Calculated properties

## InLiO in P4/mmm, #123, under biaxial strain of +1.5% in the (001) plane, other dimensions fixed
DFT (PBE) results
remark: without LO-TO splitting
top zone-centre optical mode: 353 1/cm

## Mn4Ir3RhSi4 in Pm
PET-OMat-S (machine-learned potential) results
remark: without LO-TO splitting
top zone-centre optical mode: 443 1/cm

## In2PAs in P-4m2, +2% uniaxial strain along [001], other dimensions held
DFT (PBEsol) results
remark: without LO-TO splitting
top zone-centre optical mode: 287 1/cm

## ordered Cd0.5Zn0.5Se in P3m1, #156
DFT (PBE) results
remark: without LO-TO splitting
top zone-centre optical mode: 195 1/cm

## ordered GaAs0.5Sb0.5 in P3m1, #156
MACE-MPA-0 (machine-learned potential) results
remark: without LO-TO splitting
top zone-centre optical mode: 228 1/cm

## ordered In0.25Ga0.75As in Amm2, #38, (001) biaxial strain, ε = +4.5%
DFT (r2SCAN) results
remark: without LO-TO splitting
top zone-centre optical mode: 239 1/cm

## ordered Si0.5Ge0.5 in Pmma, #51, (100) biaxial strain, ε = +1.2%
MACE-MPA-0 (machine-learned potential) results
remark: without LO-TO splitting
top zone-centre optical mode: 404 1/cm
measured: Si0.5Ge0.5 (diamond-type random alloy, Fd-3m): highest zone-centre phonon = 490 cm⁻¹ (film, 300 K, Raman scattering)

## Ge in Ia-3, at 3 GPa
SevenNet-0 (machine-learned potential) results
remark: without LO-TO splitting
top zone-centre optical mode: 206 1/cm
measured: Ge (diamond, Fd-3m) at ambient pressure: highest zone-centre phonon = 300.7 cm⁻¹ (single crystal, 298 K, Raman scattering)

## LuYAl2O6 in Imm2, #44
DFT (r2SCAN) results
remark: without LO-TO splitting
top zone-centre optical mode: 776 1/cm

## InGaAlAs3 in Cm, #8
PET-MAD-S 1.6 (machine-learned potential) results
remark: without LO-TO splitting
top zone-centre optical mode: 348 1/cm

## ZrMoS4 in P-6m2, #187
GFN1-xTB (tight binding) results
remark: doubtful: it relaxed to a cell whose proportions differ from the given one's by over 8%; without LO-TO splitting
top zone-centre optical mode: 364 1/cm

## ordered Sn0.75Si0.25S2 in R-3m, #166
PET-OMAD-S (machine-learned potential) results
remark: without LO-TO splitting
top zone-centre optical mode: 401 1/cm

## RhPtCu6 in P-6m2, #187
MACE-MPA-0 (machine-learned potential) results
remark: without LO-TO splitting
top zone-centre optical mode: 232 1/cm

## half-Heusler yttrium platinum bismuthide, (111) biaxial strain, ε = -1.5%
DFT-LDA results
remark: without LO-TO splitting
top zone-centre optical mode: 179 1/cm

## rock-salt TiN in Fm-3m, +1.5% biaxial strain in the (001) plane
PET-OMat-S (machine-learned potential) results
remark: without LO-TO splitting
top zone-centre optical mode: 505 1/cm

## HfSSe in P-3m1, #164, at 4 GPa
DFT-LDA results
remark: without LO-TO splitting
top zone-centre optical mode: 339 1/cm

## ordered In0.5Al0.5P0.5Sb0.5 in R3m, #160, (0001) biaxial strain, ε = +1%
SevenNet-l3i5 (machine-learned potential) results
remark: without LO-TO splitting
top zone-centre optical mode: 414 1/cm

## C (carbon) in Fd-3m, #227
DFT (PBEsol) results
remark: without LO-TO splitting
top zone-centre optical mode: 1307 1/cm
measured: highest zone-centre phonon = 1332 cm⁻¹ (diamond, single crystal, Raman)

## BGaAlP3 in Imm2, #44
PET-MAD-S 1.6 (machine-learned potential) results
remark: without LO-TO splitting
top zone-centre optical mode: 662 1/cm

## RhIrO4 in Cmmm, #65
DFT (PBEsol) results
remark: without LO-TO splitting
top zone-centre optical mode: 751 1/cm

## double perovskite cesium silver indium bromide
PET-OMAD-S (machine-learned potential) results
remark: without LO-TO splitting
top zone-centre optical mode: 171 1/cm

## ordered Zn0.5Hg0.5Se0.5Te0.5 in Pmm2, #25
Stillinger-Weber (force field) results
remark: without LO-TO splitting
top zone-centre optical mode: 302 1/cm

## In5P3As2 in I-4m2
GFN1-xTB (tight binding) results
remark: without LO-TO splitting
top zone-centre optical mode: 349 1/cm

## SnPtS4 in P2/m, #10, (001) biaxial strain, ε = -0.75%
PBE+D3(BJ) results
remark: without LO-TO splitting
top zone-centre optical mode: 334 1/cm